Computed values

HfIrO8Ru2 (C2/m), under uniaxial strain of +2.4% in the [100] direction, other dimensions fixed
functional: GGA-PBE
DOS within ~0.4 eV of E_F: 0.673 states/eV per atom
energy difference ΔE with respect to the unstrained lattice: 5.152 meV per atom
applied uniaxial stress (σ > 0 for tension): 6.414 GPa

N2ScY (C2/m)
functional: GGA-PBEsol
remark: doubtful: the gap is so narrow that the bands may be crossed or inverted
calculated energy gap: 0.0 eV

rutile CoF2
functional: r2SCANh
magnetic moment: 0.0 μ_B/atom

N2WZr (P-3m1)
functional: GGA-PBE
density ρ: 11.24 g cm⁻³
mean NN distance: 2.227 angstrom
lattice constant a: 2.952 angstrom
cell length c: 5.934 angstrom
average of the 6 shortest interatomic distances from the W site: 2.193 angstrom

As2BIn3P2 (R3m)
functional: GGA-PBE
C33: 140.5 GPa
C44: 27.53 GPa
ν_H: 0.304
H_V (empirical estimate): 4.161 GPa
polycrystalline longitudinal sound velocity: 4.480 km/s
shear sound speed (polycrystalline): 2.377 km/s

GeN4SiZr (Cm)
functional: PBE0@PBE
remark: doubtful: the step to a band edge, which was taken from another method's bands, may not hold here
calculated lowest direct bandgap: 2.137 eV

CdO3Sn (C2/m)
functional: GGA-PBE
conduction-band effective mass: 0.12 m₀

ordered Sn0.5Si0.5C (P-4m2), (110) plane strained biaxially by -1.5%
functional: PBE+D3
remark: doubtful
calculated lowest direct bandgap: 2.033 eV

O6SnSr2Zr (P4/mmm)
functional: MACE-MPA-0 (machine-learned potential)
E_form: -2.8 eV atom⁻¹

As4Be2SbTa (Pmm2)
functional: MACE-MPA-0 (machine-learned potential)
bulk modulus K: 79 GPa

ordered In0.8Ga0.2P0.6Sb0.4 (R3m)
functional: PET-MAD-S 1.6 (machine-learned potential)
bulk modulus K: 54 GPa

O3SrTi (R3m)
functional: MACE-MPA-0 (machine-learned potential)
bulk modulus K: 130 GPa
expt.: O3SrTi (cubic perovskite, Pm-3m): bulk modulus = 177 GPa (298 K)

InGaAlP3 (P3m1)
functional: GFN1-xTB (tight binding)
remark: without LO-TO splitting
highest optical phonon frequency at Γ: 379 cm^-1

ordered W0.75Mo0.25 (Pm-3m)
functional: LDA
average volume per atom: 16 Å³/atom

ordered Ta0.5Nb0.5N (P4/mmm)
functional: PET-OMAD-S (machine-learned potential)
average volume per atom: 10 Å³/atom

SnTiO4 (P-3m1), on the lattice of GeTiO4
functional: HSE03
calculated energy gap: 5.2 eV

Mo2W (P-3m1), (0001) plane strained biaxially by -1%
functional: GGA-PBEsol
average volume per atom: 15 Å³/atom

Ga3AlN3P (P3m1)
functional: GGA-PBEsol
DOS within ~0.2 eV of E_F: 0.061 states/eV per atom

Cs2Sn2Cl3Br3 (P-4m2)
functional: HSE06@PBE
calculated energy gap: 1.4 eV
expt.: CsSnCl1.5Br1.5 (alloy, Pm-3m): band gap = 2.26 eV (diffuse reflectance)

Ni6TaW (P-6m2), biaxially strained by -2.4% in the (0001) plane, cell otherwise fixed
functional: r²SCAN
mean NN distance: 2.442 angstrom
min. Ni–1NN distance: 2.413 angstrom
longest Ni bond length in the first coordination shell: 2.585 angstrom

ferroelectric orthorhombic HfO2
functional: r²SCAN
average volume per atom: 11 Å³/atom
expt.: HfO2 (P21/c): volume = 11.53 Å³/atom (diffraction)

AsIn (Pmmn)
functional: LDA
DOS within ~0.2 eV of E_F: 0.368 states/eV per atom

brannerite-type O6V2Zn, at a pressure of 4 GPa
functional: HSE06
calculated lowest direct bandgap: 3.535 eV
expt.: O6V2Zn (C2/m) at ambient pressure: smallest direct gap = 2.6 eV (powder, diffuse reflectance)

ordered Zr0.5Ti0.5O2 (P21/m), (100) plane strained biaxially by +0.75%
functional: SevenNet-l3i5 (machine-learned potential)
average volume per atom: 11 Å³/atom